First-principles data

DFT-PBE run on PbSnS2 in P4/mmm, #123 finished: energy of formation = -0.5 eV per atom
DFT-PBE run on BaTaF7 in R3 finished: volume = 15 Å³ per atom
r2SCANh run on Li2PbGeS4 in I-42m, #121 finished: calculated band gap = 3.2 eV [experiment: band gap 2.41 eV]
vdW-DF-cx run on CuTaO3 in R-3c, #167 finished: net moment = 0.0 μB per atom
PBEsol, harmonic run on ZnV2O6 in C2, #5 finished: lowest optical phonon at Γ (negative if imaginary) by PBEsol = 33 cm⁻¹, highest phonon at Γ without the LO shift by PBEsol = 991 cm⁻¹, lowest phonon among the waves that double the cell (negative if imaginary) by PBEsol = 8 cm⁻¹, top of the phonon spectrum by PBEsol = 1021 cm⁻¹ [experiment: ZnV2O6 (C2/m): highest zone-centre phonon 914 cm⁻¹ (powder, Raman)]
rev-vdW-DF2 run on BaSbO2Cl in Cmcm, #63 finished: volume = 21 Å³ per atom [experiment: volume 20.63 Å³/atom (diffraction)]
hybrid DFT (HSE06) run on K2CoPdF6 in I4/m, #87 finished: calculated band gap = 3.1 eV
DFT (r2SCAN) run on Y3MgCo4 in Pmm2, #25 finished: volume = 20 Å³ per atom